Within r²SCAN, Rh₂InH₂ (rhodium indium hydride) [I4/mmm] is found to have a mean atomic volume of 10.4 Å3/atom. Within r²SCAN, ThPdIn [P-62m] is found to have a room-temperature resistivity of 45.8 μΩ cm. ilmenite-type ZnSiO3 [R-3] was studied in r2SCAN, of the electrons alone, at long wavelengths, where its Δn equals 0.023 and its refr. index equals 1.879. Experimentally, ZnSiO3 (amorphous) has a refractive index of 1.65 (at 589 nm). Within r²SCAN, LaCuS₂ (lanthanum copper sulfide) [P2₁/c] is found to have a net magnetic moment μ of 0.00 μB per atom. Within r²SCAN, TaVC2 [R-3m] is found to have a crystallographic density Dx of 10.48 g/cm³, a signed distance to the hull of all other phases (positive above) of 62 meV per atom and a density of states at the Fermi level of 0.35 per eV per atom. Within G₀W₀@r2SCAN (with r2SCAN's spin-orbit coupling added), Ba₂PI [R3̄m] is found to have a smallest direct bandgap in single-shot GW (G₀W₀) with spin–orbit effects of 2.33 eV and a calculated energy of the minimum direct gap above Eg in G₀W₀ with SO coupling of 0.00 eV. CaZn₂O₃ (calcium zinc oxide) [Cmc2₁] was studied in r²SCAN, where its hole effective mass in the heaviest direction equals 6.411 m₀ and its splitting between the top two valence bands at the VBM equals 0.13 eV. Within r2SCAN+rVV10, CsNaBe₂Cl₆ (cesium sodium beryllium chloride) [C2/c] is found to have a net magnetic moment μ of 0.00 μB per atom. Within GGA-PBEsol, Pt₃TlP (platinum thallium phosphide) [P4mm] is found to have a crystallographic density Dx of 15.47 g/cm³ and a density of states at the Fermi level of 0.19 per eV per atom. CsYMgTe3 [Cmcm] was studied in HSE, where its calculated band gap equals 2.48 eV. PbInS2 [R-3m] was studied in r²SCAN, where its crystallographic density Dx equals 6.62 g/cm³, its signed distance to the hull of all other phases (positive above) equals 134 meV per atom, its energy of cohesion equals 3.33 eV/atom and its density of states at the Fermi level equals 0.54 per eV per atom. SnTlBrF₂ [Ima2] was studied in the Bethe-Salpeter equation (on r2SCAN's bands), where its Eb^BSE (lowest singlet exciton) equals 0.633 eV, its energy of the first bright exciton relative to the lowest singlet exciton equals 0.000 meV, its total oscillator strength of the lowest bright exciton equals 7.13 per nm³, its oscillator strength f of the lowest-energy bright exciton, maximized over light polarization equals 21.4 per nm³ and its E(S1) − E(T1) equals 451.5 meV. Na₃AsS₄ [Pmn2₁] was studied in r²SCAN, where its piezoelectric d coefficient for hydrostatic loading equals 1.6 pC/N, its algebraically smallest principal piezoelectric strain constant under a polar-axis field equals -27.0 pC/N, its max. piezoelectric shear coefficient d_shear equals 58.9 pC/N and its largest squared coupling factor of the thickness-shear mode equals 24.9 %. Within r2SCAN+rVV10, Tl3AgTe2 [P21/c] is found to have an enthalpy of formation of -0.29 eV/atom. Experimentally, Tl3AgTe2 (P21/c) has a formation enthalpy of -149.1 kJ/mol, or -0.2576 eV/atom (298 K, EMF). Within r2SCAN+rVV10, from the optical spectrum, Li₂SrBi₂ intermetallic [P4/nmm] is found to have a plasma frequency of the Drude term of 4.77 eV. Within a learned potential, quasi-harmonic to first order, on a structure that the potential relaxed and DFT didn't, Pr₂MgAu₅Zn₂ intermetallic [R3̄m] is found to have a MLIP-predicted CLTE at T = 300 K, averaged over the three axes of 16.0 10⁻⁶/K, an average coefficient of linear thermal expansion between 300 and 1000 K from a machine-learned interatomic potential of 16.2 10⁻⁶/K, a MLIP-predicted mode-averaged Gruneisen parameter at T = 300 K of 2.33, a thermal pressure coefficient at 300 K from a machine-learning potential of 4.66 MPa/K, a linear thermal expansion coefficient along the a axis at 300 K from a machine-learning potential of 16.4 10⁻⁶/K and a linear thermal expansion coefficient along the b axis at 300 K from a machine-learned potential of 16.4 10⁻⁶/K. Within PBEsol, harmonic, O2-type CoLiO₂ (element: Li) is found to have a lowest zone-centre optic phonon wavenumber calculated with PBEsol (negative when imaginary) of 62 cm^-1, a highest Γ-point phonon frequency without LO-TO splitting (PBEsol) of 629 cm^-1, a lowest cell-doubling zone-boundary phonon frequency from PBEsol (imaginary frequencies given as negative) of 43 cm^-1, a largest imaginary phonon frequency from PBEsol (shown as negative, 0 if none) of 0 cm^-1, a maximum phonon frequency (PBEsol) of 631 cm^-1 and a ⟨ωph⟩ from PBEsol of 413 cm^-1. When CoLiO2 (rhombohedral layered, R-3m) is measured, the highest zone-centre phonon is 595 cm⁻¹ (Raman spectroscopy). Y₂PoS [R3̄m] was studied in r2SCAN+rVV10, where its mean atomic volume equals 25.7 Å3/atom. Chevrel-phase Mo₆YSe₈ was studied in r²SCAN, where its width of the photon-energy range with indefinite permittivity equals 0.00 eV, its CIELAB chroma equals 1, its CIELAB lightness equals 72, its color coordinate a* equals 0.00, its b* component in CIE L*a*b* color space equals 1 and its smallest principal plasma frequency ħω_p equals 0.82 eV. Ba3ZnO4 [R3m] was studied in r²SCAN, where its net magnetic moment μ equals 0.00 μB per atom. YAg2ScF12 [P-1] was studied in r2SCAN+rVV10, where its calculated direct gap Eg^dir equals 1.51 eV. MgNiSb [Pnma] was studied in GGA-PBEsol, where its enthalpy of formation equals -0.38 eV/atom. Within G₀W₀@r2SCAN (with r2SCAN's spin-orbit coupling added), tetragonal BiOBr is found to have a smallest direct bandgap in single-shot GW (G₀W₀) with spin–orbit effects of 3.50 eV and a calculated energy of the minimum direct gap above Eg in G₀W₀ with SO coupling of 0.34 eV. Within r2SCAN+rVV10, RbZn₄As₃ (rubidium zinc arsenide) [R3̄m] is found to have a crystallographic density Dx of 5.36 g/cm³, a signed distance to the hull of all other phases (positive above) of 23 meV per atom and an energy of cohesion of 2.45 eV/atom.